Bi4Fe2O9 (P1, no. 1) / r²SCAN+rVV10 / volumetric mass density: 7.76 g/cm³ / ΔE vs. competing phases: 90 meV/atom / atomization energy per atom: 4.43 eV per atom
MnMoN2 (R3m) / r2SCAN / formation enthalpy: -0.64 eV per atom
VRh2Pt (P4/mmm) / r2SCAN / B0: 266 GPa
In2WN2 (P-3m1, no. 164) / r2SCAN / volumetric mass density: 9.24 g/cm³ / ΔE vs. competing phases: 176 meV/atom / atomization energy per atom: 4.59 eV per atom / total density of states (TDOS) at EF: 0.54 per eV per atom
YCuAlP (R3m, no. 160) / r²SCAN+rVV10 / formation enthalpy: -0.76 eV per atom
Ba3Mn2As2Te2 (R-3m, no. 166) / HSE06 / theoretical energy gap: 1.35 eV
Cu2TaO3 (P2/c, no. 13) / r2SCAN / total magnetic moment per atom: 0.00 μB/atom
ordered K0.5Na0.5TiTe2 (P-3m1, no. 164) / r2SCAN / shear modulus: 22 GPa / Young's modulus (Y): 54 GPa
Ag2PtZrO5 (Pnma, no. 62) / r2SCAN / theoretical energy gap: 0.08 eV
Fe2SnGe (R-3m) / r2SCAN / formation enthalpy: 0.25 eV per atom
BaIn2BiSb (P2/m, no. 10), (001) slab / r²SCAN+rVV10 / surface energy: 0.44 J/m²
SrAl3Ge2 (R-3m, no. 166) / r2SCAN / cell volume per atom: 22.0 Å^3/atom
NiCu2GeP4 (P1, no. 1) / r²SCAN+rVV10 / formation enthalpy: -0.19 eV per atom
NiTe (R3m, no. 160) / r²SCAN+rVV10 / cell volume per atom: 18.8 Å^3/atom [lab value: NiTe (P63/mmc): volume 18.15 Å³/atom (diffraction)]
ordered Mg3Sb1.5P0.5 (Ia-3, no. 206) / r²SCAN+rVV10 / B0: 47 GPa
NbSe3 (P21/m), no spin / r²SCAN+rVV10 / formation enthalpy: -0.70 eV per atom
Nb2VMn3 (R-3m, no. 166) / r2SCAN / total magnetic moment per atom: 0.67 μB/atom
Cu4Bi2O (Amm2, no. 38) / r²SCAN+rVV10 / volumetric mass density: 9.86 g/cm³ / ΔE vs. competing phases: 208 meV/atom / atomization energy per atom: 3.61 eV per atom / total density of states (TDOS) at EF: 0.34 per eV per atom
ordered Ge0.5Si0.5S2 (I-4, no. 82) / r2SCAN / B0: 27 GPa
W2Te3 (P21/m, no. 11) / r²SCAN+rVV10 / volumetric mass density: 9.87 g/cm³ / ΔE vs. competing phases: 246 meV/atom / atomization energy per atom: 4.72 eV per atom / total density of states (TDOS) at EF: 0.21 per eV per atom
C15 YNi2, (331) slab, NSP calculation / r2SCAN / surface energy: 1.61 J/m²
BaLaSbO5 (P42/n), no spin / r2SCAN / formation enthalpy: -2.56 eV per atom
BF3 (P212121), gap: G0W0 / G₀W₀@r²SCAN / theoretical smallest direct gap from G₀W₀, neglecting the electron–hole interaction: 14.61 eV
NiAs-type MnSb (P63/mmc, no. 194) / r2SCAN / shear modulus: 34 GPa / Young's modulus (Y): 84 GPa
In2MoO3 (P1) / r2SCAN / total magnetic moment per atom: 0.00 μB/atom
Ti3Cr3GaGe2 (P-6) / r2SCAN / total magnetic moment per atom: 0.55 μB/atom
CuI (P21/m, no. 11) / r²SCAN+rVV10 / formation enthalpy: -0.17 eV per atom [lab value: CuI (marshite, F-43m): formation enthalpy -67.8 kJ/mol (298 K)]
Ti3V2Mo3C8 (P63/mmc, no. 194) / r2SCAN / volumetric mass density: 6.66 g/cm³ / atomization energy per atom: 6.89 eV per atom / total density of states (TDOS) at EF: 0.197 per eV per atom
SrFeSi2O6 (P-1, no. 2) / r²SCAN+U / cell volume per atom: 11.8 Å^3/atom
SmTc3B2 (P6/mmm, no. 191) / r2SCAN (remark: 4f moments left out) / maximum local magnetic moment: 0.58 μ_B / μ0M: 0.00 T / absolute spin polarisation at the Fermi level: 0.00 % / lowest energy among non-FM spin configurations, referenced to FM: -21 meV per magnetic atom
Cs3Cd2VS6 (C2/c, no. 15) / r2SCAN / total magnetic moment per atom: 0.00 μB/atom
TiAgAu2P5 (P21/m, no. 11) / r²SCAN+rVV10 / formation enthalpy: -0.24 eV per atom